Simulation summary

PBEsol+U run on spinel cadmium thiochromite (Fd-3m, cubic) (remark: of the electrons alone, at long wavelengths, on the crystal relaxed again in that) finished: optical index n = 2.98; vs experiment: refractive index = 2.97 (spinel, at 1500 nm, 298 K, ellipsometry)
r²SCAN run on gallium monophosphide (remark: of the electrons alone, at long wavelengths) finished: optical index n = 3.06, n_max − n_min = 0.000; vs experiment: refractive index = 3.31 (typical value)
HSE06+D3 run on chalcopyrite cadmium silicon diarsenide (remark: of the electrons alone, at long wavelengths) finished: optical index n = 3.22, n_max − n_min = 0.0298
r2SCAN+D3 run on NaClO3 (P213) (remark: of the electrons alone, at long wavelengths) finished: optical index n = 1.53, n_max − n_min = 0.000; vs experiment: refractive index = 1.513 (at 656.3 nm, 298 K)
r2SCAN+D3 run on spinel cadmium thioindate (remark: of the electrons alone, at long wavelengths) finished: optical index n = 2.52, n_max − n_min = 0.000; vs experiment: refractive index = 2.55
PBE+D3 run on Cr2O3 (R-3c) (remark: of the electrons alone, at long wavelengths) finished: optical index n = 3.17, n_max − n_min = 0.122; vs experiment: refractive index = 2.5 (at 671 nm)
r2SCAN0 run on strontium dinitrate (Pa-3, cubic) (remark: of the electrons alone, at long wavelengths) finished: optical index n = 1.53, n_max − n_min = 0.000; vs experiment: refractive index = 1.5665 (cubic, at 589 nm)
HSE run on siderite (FeCO3) (R-3c) (remark: of the electrons alone, at long wavelengths) finished: optical index n = 1.78, n_max − n_min = 0.218; vs experiment: refractive index = 1.79 (siderite, at 589 nm, mean of principal indices), size of the birefringence = 0.239 (siderite, at 589 nm)
PBEsol+U run on rock-salt CoO (Fm-3m) (remark: of the electrons alone, at long wavelengths, on the crystal relaxed again in that) finished: optical index n = 2.54; vs experiment: refractive index = 2.3 (at 589 nm)
r²SCAN run on LB4 (I41cd, tetragonal) (remark: of the electrons alone, at long wavelengths) finished: optical index n = 1.58, n_max − n_min = 0.0526; vs experiment: refractive index = 1.5422 (at 1100 nm, along c, 293 K), size of the birefringence = 0.055 (at 1014 nm)
PBE0 run on scheelite-type potassium metaperiodate (remark: of the electrons alone, at long wavelengths) finished: optical index n = 1.57, n_max − n_min = 0.0224; vs experiment: refractive index = 1.6205 (tetragonal, at 589 nm)
GGA-PBE run on rutile-type zinc(II) fluoride (remark: of the electrons alone, at long wavelengths) finished: optical index n = 1.60, n_max − n_min = 0.0354; vs experiment: refractive index = 1.497 (rutile, single crystal)
B3LYP run on rutile tin(IV) oxide (P42/mnm, tetragonal) (remark: of the electrons alone, at long wavelengths) finished: optical index n = 2.00, n_max − n_min = 0.0986; vs experiment: refractive index = 1.997 (at 589 nm), size of the birefringence = 0.097 (cassiterite (rutile), at 589 nm)
PBE+U run on double perovskite barium magnesium tungstate (Fm-3m, cubic) (remark: of the electrons alone, at long wavelengths) finished: optical index n = 2.10, n_max − n_min = 0.000
PBE+U run on perovskite rubidium cobalt trifluoride (remark: of the electrons alone, at long wavelengths) finished: optical index n = 1.60, n_max − n_min = 0.000; vs experiment: refractive index = 1.504 (powder, at 589 nm, grain immersion)
GGA-PBEsol run on BaTe4O9 (C2/c, monoclinic) (remark: of the electrons alone, at long wavelengths) finished: optical index n = 2.15, n_max − n_min = 0.196
PBE+D3 run on tetragonal BaO2 (I4/mmm) (remark: of the electrons alone, at long wavelengths) finished: optical index n = 1.89, n_max − n_min = 0.0627; vs experiment: refractive index = 1.85 (at 589 nm, greatest principal value)
PBE0 run on LiBaF3 (Pm-3m) (remark: of the electrons alone, at long wavelengths) finished: optical index n = 1.56, n_max − n_min = 0.000; vs experiment: refractive index = 1.64 (at 193 nm)
revPBE run on thortveitite-type Mn2P2O7 (C2/m) (remark: of the electrons alone, at long wavelengths) finished: optical index n = 1.83, n_max − n_min = 0.0499; vs experiment: refractive index = 1.695 (at 589 nm)
r2SCANh run on stibiocolumbite (NbSbO4) (remark: of the electrons alone, at long wavelengths) finished: optical index n = 2.30, n_max − n_min = 0.0326; vs experiment: refractive index = 2.42 (stibiocolumbite, at 589 nm, least principal value)
r²SCAN run on rutile magnesium difluoride, based on the r²SCAN-rVV10 crystal structure (remark: of the electrons alone, at long wavelengths) finished: optical index n = 1.40, n_max − n_min = 0.0125; vs experiment: refractive index = 1.38 (at 500 nm), size of the birefringence = 0.012 (single crystal, at 589.3 nm)
HSEsol run on fluorite CdF2 (Fm-3m) (remark: of the electrons alone, at long wavelengths) finished: optical index n = 1.60, n_max − n_min = 0.000; vs experiment: refractive index = 1.576 (fluorite, single crystal, at 589 nm)
HSEsol run on BaEr2CuO5 (Pnma) (remark: of the electrons alone, at long wavelengths) finished: optical index n = 2.06, n_max − n_min = 0.0578
GGA-PBE run on rock-salt SrSe (Fm-3m) (remark: of the electrons alone, at long wavelengths) finished: optical index n = 2.27, n_max − n_min = 0.000; vs experiment: refractive index = 2.22 (at 589 nm)